First-principles data

We ran OFR2 on V2Pd3 (I4/mmm) (+3% uniaxial strain along [110], other dimensions held) and found that its D(E) averaged from about 0.2 eV below to about 0.2 eV above EF is 1.045 states/eV per atom.
When Sn2HfTe6 (C2/m) (-1.5% strain applied along the [001] axis) is calculated with DFT (LDA) (remark: doubtful), the D(E) averaged from about 0.2 eV below to about 0.2 eV above EF is 0.552 states/eV per atom.
When Co2PtNi2Al5 (P4mm) is calculated with mBEEF, the D(E) averaged from about 0.2 eV below to about 0.2 eV above EF is 0.440 states/eV per atom.
We ran DFT-HSE06 on Ga2CoIr (P4/mmm) and found that its D(E) averaged from about 0.2 eV below to about 0.2 eV above EF is 0.188 states/eV per atom, its spin polarization P close to the Fermi level is -4.29 % and its maximum site-projected spin moment is 1.303 Bohr magnetons.
We ran DFT-PBEsol on TiGaCu2S4 (I-4) and found that its D(E) averaged from about 0.2 eV below to about 0.2 eV above EF is 0.358 states/eV per atom, its spin polarization P close to the Fermi level is 90.78 % and its maximum site-projected spin moment is 0.754 Bohr magnetons.
When WZr3Se6 (R-3) is calculated with DFT-r2SCAN, the D(E) averaged from about 0.2 eV below to about 0.2 eV above EF is 0.539 states/eV per atom.
We ran DFT-r2SCAN on AlV8 (Immm) and found that its D(E) averaged from about 0.2 eV below to about 0.2 eV above EF is 1.272 states/eV per atom.
We ran DFT-PBEsol on Fe4IrNiGe2 (P-4m2) and found that its D(E) averaged from about 0.2 eV below to about 0.2 eV above EF is 0.668 states/eV per atom, its spin polarization P close to the Fermi level is -42.94 % and its maximum site-projected spin moment is 2.662 Bohr magnetons.
We ran DFT (LDA) on C38-type AlMnGe ((001) in-plane biaxial strain of -2.25%) and found that its D(E) averaged from about 0.2 eV below to about 0.2 eV above EF is 0.627 states/eV per atom, its spin polarization P close to the Fermi level is -48.96 % and its maximum site-projected spin moment is 1.712 Bohr magnetons. In experiments on unstrained AlMnGe (P4/nmm), the ordered moment is 1.4 μB (powder, for Mn, neutron diffraction).
When TaHfK2O6 (P4/mmm) is calculated with MS-PBEl, the D(E) averaged from about 0.2 eV below to about 0.2 eV above EF is 0.546 states/eV per atom.
We ran DFT-HSE06 on Co4Pt3Mn2 (C2/m) (-3.6% biaxial strain in the (001) plane) and found that its D(E) averaged from about 0.2 eV below to about 0.2 eV above EF is 0.299 states/eV per atom, its spin polarization P close to the Fermi level is -28.99 % and its maximum site-projected spin moment is 3.852 Bohr magnetons.
We ran AM05 on Y4SnTe4 (C2/m) (+1.5% biaxial strain in the (100) plane, other dimensions held) and found that its D(E) averaged from about 0.2 eV below to about 0.2 eV above EF is 0.105 states/eV per atom.